Calculated properties

GaAl3N3P (space group Cm) / r2SCAN / shortest P–neighbor distance in the first coordination shell 2.200 Å / longest P bond length in the first coordination shell 2.242 Å
Re3S5Te (space group Cm) / r2SCAN+D3(BJ) / cell volume per atom 18.8 Å³/atom
Mg2ZnO3 (space group Immm), pressurized to 8 GPa / optB88-vdW / cell volume per atom 9.3 Å³/atom
CrIn2SbO8 (space group Cmmm) / PBEsol / elastic Debye temperature θD 515.3 K
HfTiBS (space group R3m) / HISS / cell volume per atom 14.4 Å³/atom
Mg2CdZnS4 (space group P-42m) / PBEsol / hole effective mass (harmonic mean over directions) 0.497 m_0 / G_Hill 20.80 GPa / E_VRH 56.26 GPa / Γ-point frequency of the computational cell's topmost phonon branch 348.3 cm^-1 / mixing energy relative to Mg3ZnS4 and Cd3ZnS4 in the P-43m structure -0.659 meV/atom / ν (Hill average) 0.353
TiNb5W2Al4 (space group I4mm) / r2SCAN / a-axis lattice constant 4.743 Å / c-axis length 17.75 Å / D_calc 8.219 g/cm3 / average nearest-neighbor distance ⟨dNN⟩ 2.788 Å / shortest Ti–neighbor distance in the first coordination shell 2.791 Å / longest Ti bond length in the first coordination shell 3.354 Å
Zn5Se3Te2 (space group C2/m), at the lattice parameters of Sn5Se3Te2 / r2SCAN / calculated E_gap 0.75 eV
B2Al3P2As3 (space group R3m) / PBEsol / cell volume per atom 18.1 Å³/atom
Al3B2P3As2 (space group R3m) / r2SCAN / lowest optical phonon frequency at Γ (imaginary shown as negative) 70.00 cm^-1
Pt2S3Te (space group P3m1), (0001) plane strained biaxially by -1.5% / optB88-vdW / cell volume per atom 20.5 Å³/atom
TaP (space group R3m) / PBEsol / phonon-limited in-plane resistivity ρab at room temperature 53.66 μΩ-cm / phonon resistivity ρph parallel to c at room temperature 133.8 μΩ-cm / e-ph coupling constant 0.865 / conduction-electron mean free path at room temperature 2.347 nm [measured: TaP (I41md): resistivity 77.98 μΩ cm (single crystal, in the basal plane, 300 K, dc transport in a PPMS)]
LiO2Cl (space group Cmcm) / LDA (remark: doubtful: it relaxed to a cell whose proportions differ from the given one's by over 8%) / lowest optical phonon frequency at Γ (imaginary shown as negative) 58.28 cm^-1
tetragonal PbTiO3, (100) plane strained biaxially by +1% / LDA / calculated min. direct gap 2.774 eV
CrCu2ScN (space group P4/mmm) / PET-OMat-S (machine-learned potential) / G_Hill 51.77 GPa / E_VRH 136.0 GPa / Γ-point frequency of the computational cell's topmost phonon branch 539.3 cm^-1 / ν (Hill average) 0.314 / longitudinal sound speed in the polycrystalline material 5.526 km/s / polycrystalline shear wave velocity 2.879 km/s
Zn2Sn2Bi3As (space group C2) / LDA / lowest optical phonon frequency at Γ (imaginary shown as negative) 35.37 cm^-1
TaZrCN (space group P63mc), on the lattice of TaNbCN / MS1 / electronic density of states near the Fermi level (within about 0.2 eV) 0.234 states/eV per atom
SrPdCd (space group P-6m2) / vdW-DF3-opt1 / electronic density of states near the Fermi level (within about 0.2 eV) 0.450 states/eV per atom
ZrPdGeSi (space group Pmn21) / PBEsol (remark: without LO-TO splitting) / highest optical phonon frequency at Γ 317 cm^-1
ZnHg2Te3 (space group I-4m2) / Stillinger-Weber (force field) / compression modulus 46 GPa
Mg2LaZnHg (space group Cmcm) / r2SCAN / electronic density of states near the Fermi level (within about 0.4 eV) 0.696 states/eV per atom / Γ-point frequency of the computational cell's topmost phonon branch 260.6 cm^-1
Ga2Al3P3As2 (space group Imm2) / mBJ / calculated min. direct gap 2.345 eV
SnTiSSe3 (space group P3m1) / r2SCAN+D3(BJ) / lowest optical phonon frequency at Γ (imaginary shown as negative) 24.93 cm^-1
GaAl3N4 (space group P-43m) / PET-OMAD-S+D3(BJ) (machine-learned potential) / cell volume per atom 10.5 Å³/atom
ScBiSe3 (space group P21/m) / r2SCAN / conduction-band effective mass 0.66 m_0
In2SnTeO8 (space group Cmmm) / rev-vdW-DF2 / conduction-band effective mass 0.17 m_0
V2WMo (space group Fm-3m) / HSE06 / cell volume per atom 14.2 Å³/atom
TiNbSe4 (space group P2/m), -1% biaxial strain in the (001) plane / GFN1-xTB (tight binding) (remark: doubtful: it relaxed to a cell whose proportions differ from the given one's by over 8%) / electronic density of states near the Fermi level (within about 0.2 eV) 1.323 states/eV per atom / total energy per atom referenced to zero strain 0.501 meV/atom / mean in-plane stress σ∥ (positive = tensile) -0.706 GPa
Sc2YAlN4 (space group P3m1) / DD-PBE0 / calculated E_gap 2.92 eV
YLuO3 (space group Pnma), (001) plane strained biaxially by +1.5% / PBEsol (remark: without LO-TO splitting) / highest optical phonon frequency at Γ 636 cm^-1
RaPbSe2 (space group R-3m) / PBEsol / second-order elastic constant C33 64.00 GPa / second-order elastic constant C44 36.10 GPa / ν (Hill average) 0.287 / longitudinal sound speed in the polycrystalline material 3.165 km/s / polycrystalline shear wave velocity 1.731 km/s / elastic Debye temperature θD 178.8 K
ZnInGaTe4 (space group I-4) / PBEsol (remark: doubtful) / ⟨ε∞⟩ 11.17 / orientationally averaged refractive index in the long-wavelength limit 3.343